formula & space group & system & functional & remark & volume [Å³ per atom] & measured \\
\hline
CuBr-IV & - & +1.5% biaxial strain parallel to (001) & PET-OMat-S+D3(BJ) (machine-learned potential) & - & 20.7 & unstrained CuBr (F-43m): volume 23.09 Å³/atom (diffraction) \\
Ga$_{3}$AlSb$_{4}$ & #160 & - & MACE-MPA-0 (machine-learned potential) & - & 29.8 & - \\
Pb$_{2}$BiTaO$_{6}$ & #123 & - & GGA-PBEsol & - & 15.0 & - \\
SnPb$_{2}$SeTe$_{2}$ & #164 & - & r²SCAN & - & 32.2 & - \\
Ni$_{7}$Al$_{2}$Ge$_{2}$ & #187 & -1.5% biaxial strain parallel to (0001) & MACE-MPA-0 (machine-learned potential) & - & 12.2 & - \\
SrAl$_{2}$HfO$_{6}$ & #123 & - & SevenNet-l3i5 (machine-learned potential) & - & 10.2 & - \\
layered perovskite Sr$_{2}$MoO$_{4}$ & - & - & GGA-PBEsol & - & 13.8 & - \\
CdHgIn$_{2}$Al$_{2}$O$_{8}$ & #6 & -2.4% biaxial strain parallel to (001) & AM05 & - & 12.2 & - \\
InGa$_{3}$N$_{4}$ & #8 & +0.5% biaxial strain parallel to (100) & GFN1-xTB (tight binding) & - & 14.0 & - \\
La$_{3}$Si$_{2}$ & #127 & under 1 GPa pressure & SevenNet-l3i5 (machine-learned potential) & - & 27.5 & - \\
BaSnZr$_{2}$O$_{6}$ & #25 & - & DFT-LDA & - & 14.0 & - \\
zinc-blende GaN & #216 & +3% biaxial strain parallel to (110) & GGA-PBEsol & - & 11.9 & unstrained GaN (P63mc): volume 11.52 Å³/atom (diffraction) \\
NiCu & #141 & +2.25% biaxial strain parallel to (001) & GGA-PBE & - & 11.4 & - \\
B1 CdTe & - & - & GGA-PBE & - & 28.8 & CdTe (F-43m): volume 34.01 Å³/atom (diffraction) \\
AgSbSe$_{2}$ & #156 & - & DFT-LDA & - & 28.0 & - \\
delafossite ScCuO$_{2}$ & #166 & - & GGA-PBE & - & 13.0 & volume 12.75 Å³/atom (diffraction) \\
Zn8S5Se3 & P3m1 & - & Stillinger-Weber (force field) & - & 21.0 & - \\
Co$_{3}$Ag$_{3}$Sn$_{2}$ & #99 & under 10 GPa pressure & GGA-PBEsol & doubtful & 14.2 & - \\
3R-CaSi2 & R-3m & +1.2% biaxial strain in the (0001) plane & GGA-PBE & - & 22.9 & unstrained CaSi2 (P-3m1): volume 22.25 Å³/atom (diffraction) \\
LaYAl$_{2}$O$_{6}$ & #121 & under 4.5 GPa pressure & GGA-PBEsol & - & 10.2 & - \\
InGa$_{4}$AlSb$_{6}$ & #8 & +3% biaxial strain parallel to (001) & GGA-PBE & - & 32.3 & - \\
TaSnC$_{2}$ & #186 & under 5 GPa pressure & optB88-vdW & - & 15.2 & - \\
Mg$_{2}$Zn$_{3}$O$_{5}$ & #8 & uniaxially strained by +1% along [100] & DFT-LDA & - & 11.5 & - \\
InAl2As2Sb & Imm2 & -1% uniaxial strain along [001] & r²SCAN & - & 26.6 & - \\
orthorhombic CaCl2 & Pnnm & +2% biaxial strain in the (100) plane & MACE-MPA-0 (machine-learned potential) & - & 29.7 & unstrained CaCl2 (Pnnm): volume 28.09 Å³/atom (diffraction) \\
α-TiNBr & Pmmn & +0.75% biaxial strain in the (001) plane & PET-OMAD-S+D3(BJ) (machine-learned potential) & - & 17.2 & unstrained TiNBr (Pmmn): volume 18.26 Å³/atom (diffraction) \\
MoRu & P-6m2 & -2.4% biaxial strain in the (0001) plane & GGA-PBE & - & 14.4 & - \\
HfTi2V2N5 & R3m & +1.6% biaxial strain in the (0001) plane & SevenNet-l3i5 (machine-learned potential) & - & 9.8 & - \\
Ru$_{2}$B$_{3}$ & #194 & - & GGA-PBEsol & - & 9.2 & volume 9.36 Å³/atom (diffraction) \\
ZrTi$_{3}$Mo$_{4}$Si$_{8}$ & #5 & uniaxially strained by -0.75% along [100] & MACE-MPA-0 (machine-learned potential) & doubtful: it relaxed to a cell whose proportions differ from the given one's by over 8% & 15.7 & - \\
Mg$_{2}$ZnO$_{3}$ & #71 & -2% biaxial strain parallel to (010) & PET-MAD-S 1.6 (machine-learned potential) & - & 9.2 & - \\
PbCdSSe & #160 & - & PET-OMat-S (machine-learned potential) & - & 32.5 & - \\